Calculations on SnBa₄S₅ (space group R-3m) with r²SCAN+rVV10 yield a volume of 31.0 Å³ per atom.

With r²SCAN+rVV10, we obtain for PtC2O4N3H8Cl2 (space group P-1) a volume of 10.3 Å³ per atom.

In experiments on NdTaO4 (C2/c), the volume is 13.12 Å³/atom (diffraction). Calculations on NdTaO4 (space group C2/c) with DFT (r2SCAN) yield a volume of 13.3 Å³ per atom.

Calculations on ordered Mg₀.₅Cd₀.₅Se (space group P-4m2) with DFT (r2SCAN) yield a volume of 27.6 Å³ per atom.

Experimentally, BaMg2Ge2 (I4/mmm) has a volume of 24.71 Å³/atom (diffraction). Calculations on BaMg2Ge2 (space group I4/mmm) with DFT (r2SCAN) yield a volume of 24.7 Å³ per atom.

Calculations on Ag2HgSnTe4 (space group I-42m) with r²SCAN+rVV10 yield a volume of 33.3 Å³ per atom.

With r²SCAN+rVV10, we obtain for Sr2Ca2P3 (space group C2/m) a volume of 27.2 Å³ per atom.

Experiment gives ZrNa2SiO5 (P21/c) a volume of 12.52 Å³/atom (diffraction). With DFT (r2SCAN), we obtain for ZrNa₂SiO₅ (space group P2₁/c) a volume of 12.6 Å³ per atom.

As measured, Ca7Au3 (Pbca) has a volume of 31.17 Å³/atom (diffraction). With DFT (r2SCAN), we obtain for Ca7Au3 (space group Pbca) a volume of 31.2 Å³ per atom.

Measurements on VScO4 (I41/amd) find a volume of 11.72 Å³/atom (diffraction). Calculations on VScO₄ (space group P2/c) with DFT (r2SCAN) yield a volume of 10.2 Å³ per atom.

With DFT (r2SCAN), we obtain for BiGeTe₃ (space group R-3) a volume of 35.8 Å³ per atom.

With DFT (r2SCAN), we obtain for W₄TaN₆ (space group P6₃/mcm) a volume of 10.7 Å³ per atom.

In experiments on CaCuF4 (I4/mcm), the volume is 12.43 Å³/atom (diffraction). With r²SCAN+U, we obtain for CaCuF4 (space group I4/mcm) a volume of 12.4 Å³ per atom.

With r²SCANh, we obtain for Sr3Zr4Sn(AsO4)8 (space group Cm) a volume of 15.3 Å³ per atom.

With DFT (r2SCAN), we obtain for Ba₂SiS₄ (space group Pnma) a volume of 26.5 Å³ per atom.

With DFT (r2SCAN), we obtain for CoSi₂₆C₂₇ (space group F-43m) a volume of 10.3 Å³ per atom.